BaFeGeO6 (P312, #149)
functional: PBEsol+SOC
magnetic moment: 0.2 μB per atom

Rh7Al (Fm-3m, #225), -2.25% biaxial strain in the (001) plane
functional: DFT-LDA
density of states within about 0.2 eV of the Fermi energy: 0.982 states/eV per atom

Y2Mn3CoPb4 (P-4m2, #115)
functional: PET-OMat-S (machine-learned potential)
remark: not the ground state
lowest Γ-point phonon frequency excluding acoustic modes (imaginary reported as negative): -55.93 1/cm

Mo3P2 (P4/mbm, #127)
functional: WC
remark: doubtful: it includes the strain energy of another functional's geometry
formation energy per atom: -0.3 eV per atom

Ru2NiPdSi2 (P4/mmm, #123)
functional: SevenNet-l3i5 (machine-learned potential)
remark: without LO-TO splitting
highest-frequency Γ mode without LO–TO splitting: 340 1/cm

RuCu5 (P4/mmm)
functional: DFT (PBEsol)
C33: 226.2 GPa
C44: 103.3 GPa
Poisson's ratio (Voigt–Reuss–Hill average): 0.349
longitudinal wave velocity of the polycrystalline aggregate: 5.302 km/s
transverse sound velocity vt of the polycrystalline aggregate: 2.555 km/s
θD from the mean sound velocity: 376.3 K

CuIn5 (P4/mmm, #123)
functional: vdW-DF3-opt1
remark: doubtful
density of states within about 0.2 eV of the Fermi energy: 0.431 states/eV per atom

ScIrCoGe (F-43m)
functional: r2SCAN meta-GGA
atomic volume: 14 Å³/atom

PdNi4Ag (F-43m, #216)
functional: EAM (force field)
atomic volume: 13 Å³/atom

GaAl2Sb3 (P3m1, #156)
functional: WC
atomic volume: 29 Å³/atom

rock-salt MgS
functional: HISS
calculated min. direct gap: 5.629 eV

BaSi2 (P4332)
functional: SevenNet-0 (machine-learned potential)
atomic volume: 26 Å³/atom
experiment: BaSi2 (P-3m1): volume 25.20 Å³/atom (diffraction)

Hf3Ti2S5Se5 (Cm, #8), -3% biaxial strain in the (010) plane
functional: r2SCAN+SOC
remark: doubtful: the gap is so narrow that the bands may be crossed or inverted
calculated min. direct gap: 0.081 eV

KSbI4 (C2/m, #12)
functional: DFT-LDA
remark: doubtful: it includes the strain energy of another functional's geometry
formation energy per atom: -1.0 eV per atom

C8H6S2 (P21/c, #14)
functional: r2SCAN+D3(BJ)
lowest Γ-point phonon frequency excluding acoustic modes (imaginary reported as negative): 35.51 1/cm

InTe (C2/m, #12)
functional: rev-vdW-DF2
CBM effective mass: 0.10 m0
experiment: InTe (tetragonal, I4/mcm): electron mass 0.09 m_e

NiTa2O6 (P42/mnm)
functional: DFT (PBEsol)
max. atomic spin moment ms: 1.538 Bohr magnetons
median energy of optical excitations: 5.474 eV
experiment: ordered moment 1.6 μB (for Ni, 1.5 K, neutron powder diffraction)

Sn3S4Se2, sheet, +3% biaxial strain in its plane
functional: HSE06@PBE
E_vac − E_CBM: 5.1 eV

moncheite (PtTe2), -2% biaxial strain in the (0001) plane
functional: HSE06 hybrid DFT
atomic volume: 26 Å³/atom
experiment: unstrained PtTe2 (P-3m1): volume 24.43 Å³/atom (diffraction)

Ni2VPO7 (Cm), spins parallel
functional: DFT (PBEsol)
max. atomic spin moment ms: 1.539 Bohr magnetons

C6Cl2N4S2 (P21/c, #14), at 4 GPa
functional: r2SCAN+D3(BJ)-ATM
harmonic mean of the directional hole effective masses: 2.551 m0

SnSi2 (P6/mmm)
functional: DFT (PBEsol)
atomic volume: 20 Å³/atom

PbS (I4/mmm, #139)
functional: r2SCAN+rVV10
atomic volume: 26 Å³/atom
experiment: PbS (Fm-3m): volume 25.86 Å³/atom (120 K, diffraction)

MnRe2O8 (P-3m1, #164), +1.5% biaxial strain in the (0001) plane
functional: r2SCAN+rVV10
remark: not the ground state
calculated band gap Eg: 2.0 eV